[PET-OMat-S (machine-learned potential)] PdAuSn2 in P-3m1, +1.5% uniaxial strain along [0001]: mean atomic volume = 22.2 Å³ per atom
[RPBE] Cs3NbAl2C3 in P-62m (remark: doubtful: it includes the strain energy of another functional's geometry): E_f = 0.44 eV/atom
[DFT (PBE)] tetragonal Mg₂Mn₂N in P4/mmm, +1.5% uniaxial strain along [100], other dimensions held (remark: not the ground state): mean density of states in a window of roughly ±0.2 eV centred on E_F = 0.612 states/eV per atom, spin polarization near the Fermi level = -20.36 %, maximum site-projected spin moment = 3.623 μB
[DFT (PBE)] orthorhombic ordered Hf₀.₂₅Zr₀.₇₅O₂ in Amm2, -3% biaxial strain in the (001) plane, other dimensions held: electron band mass = 0.88 m_0
[PBE+D3(BJ)] rhombohedral SnSTe in R3m: mean density of states in a window of roughly ±0.2 eV centred on E_F = 0.619 states/eV per atom, ⟨v_F⟩ = 6.343 10⁵ m/s
[r2SCAN meta-GGA] trigonal ZrSi₃O₈ in P3m1 (remark: doubtful: it includes the strain energy of another functional's geometry): E_f = -3.08 eV/atom
[MACE-MPA-0+D3(BJ) (machine-learned potential)] triclinic In₆P₃As₂Sb in P1: E_f = -0.15 eV/atom
[DFT (PBE)] tetragonal OsTcO₆ in P4/mmm, +1.5% uniaxial strain along [001], other dimensions held: mean density of states in a window of roughly ±0.2 eV centred on E_F = 0.301 states/eV per atom
[DFT (PBEsol)] orthorhombic ordered Zr₀.₅Ti₀.₅Si₂ in Amm2, -1.2% biaxial strain in the (001) plane: mean atomic volume = 14.9 Å³ per atom
[SevenNet-l3i5 (machine-learned potential)] tetragonal Hf₂SnSiO₈ in I4̄m2, -1% biaxial strain in the (100) plane: mean atomic volume = 12.0 Å³ per atom
[PET-MAD-S 1.6 (machine-learned potential)] tetragonal CaMgF₄ in P4/mmm (remark: doubtful: the cell is unstable against strain in DFT): elastic modulus C11 = 143.5 GPa, elastic modulus C12 = 102.3 GPa, elastic modulus C13 = 48.82 GPa, elastic modulus C33 = 226.5 GPa, elastic modulus C44 = -149.5 GPa
[HSEsol] tetragonal In₂NAs in P4̄m2: calculated band gap = 0.00 eV
[rVV10] hexagonal ordered Mo₀.₅W₀.₅Te₂ in P6̄m2: E_f = -0.08 eV/atom
[MACE-MPA-0 (machine-learned potential)] Hf2ZrNiSi4 in Pm, +2% uniaxial strain along [010]: mean atomic volume = 16.3 Å³ per atom
[PBE0] monoclinic La₂YLuO₆ in Pm: calculated band gap = 6.27 eV
[PET-MAD-S 1.6 (machine-learned potential)] monoclinic Ge₅Sn₇ in Cm (remark: without LO-TO splitting): highest Γ-point phonon frequency = 239 cm^-1
[DFT (PBE)] trigonal ordered WSe₀.₇₅Te₁.₂₅ in P3m1, -0.8% biaxial strain in the (0001) plane (remark: doubtful): directional harmonic mean hole mass ⟨1/m_h*⟩⁻¹ = 1.654 m_0
[DFT (PBE)] orthorhombic Pb₂TiSnO₆ in Pmm2: calculated minimum direct band gap = 2.034 eV
[r2SCAN meta-GGA] tetragonal FePtNi₆ in P4/mmm (remark: doubtful: it includes the strain energy of another functional's geometry): E_f = -0.09 eV/atom
[DFT (PBEsol)] MnTi2HfO6 in R3 (remark: doubtful): calculated density = 6.410 g/cc, average nearest-neighbor distance = 2.007 angstrom, a-axis lattice constant = 5.203 angstrom, c-axis lattice parameter = 14.09 angstrom, mean distance between the hafnium site and the 6 closest atoms = 2.102 angstrom
[DFT (PBEsol)] tetragonal Na₂TaNbO₆ in P4/mmm: energy per atom referenced to the Pm structure = 3.35 meV atom⁻¹
[MACE-MPA-0 (machine-learned potential)] cubic CsMgF₃ in Pm3̄m, -3% uniaxial strain along [111]: E_strained − E_unstrained = 4.918 meV atom⁻¹, applied uniaxial stress (σ > 0 for tension) = -3.483 GPa
[PET-OMAD-S (machine-learned potential)] orthorhombic W₂MoSi₆ in C222, +2.4% uniaxial strain along [100]: mean atomic volume = 13.5 Å³ per atom
[PET-OMAD-S+D3(BJ) (machine-learned potential)] trigonal In₄TeSeS₂ in P3m1: E_f = -0.42 eV/atom
[SevenNet-l3i5 (machine-learned potential)] MoRe3S4Te4 in R3m, +3% biaxial strain in the (0001) plane: mean atomic volume = 23.0 Å³ per atom
[DFT-LDA] Ti2Ru4RhAl3 in P4mm, -2.25% biaxial strain in the (110) plane: mean density of states in a window of roughly ±0.2 eV centred on E_F = 0.468 states/eV per atom
[SevenNet-0 (machine-learned potential)] trigonal In₂YAlN₄ in P3m1: Voigt–Reuss–Hill shear modulus = 41.27 GPa, Young's modulus E in the Hill approximation = 110.9 GPa, elastic modulus C11 = 180.6 GPa, elastic modulus C12 = 89.76 GPa, elastic modulus C13 = 82.03 GPa, elastic modulus C33 = 197.4 GPa
[DFT (PBE)] orthorhombic PtSi in Pnma, -1.6% uniaxial strain along [001]: calculated band gap = 0.00 eV [experiment: unstrained PtSi (B31, Pnma): band gap 0 eV (a metal, no gap)]
[DFT (PBE)] rhombohedral ordered Cd₀.₅Zn₀.₅Se in R3m: mean atomic volume = 26.6 Å³ per atom
[PET-OMat-S (machine-learned potential)] S in C2/m: mean atomic volume = 18.4 Å³ per atom [experiment: S (Fddd): volume 25.78 Å³/atom (diffraction)]
[DFT (PBE)] tetragonal NaGdGa₆ in P4/mmm: mean atomic volume = 19.8 Å³ per atom
[DFT (PBE)] hexagonal TiMn₂ in P6₃/mmc, +2% biaxial strain in the (0001) plane, other dimensions held: calculated band gap = 0.00 eV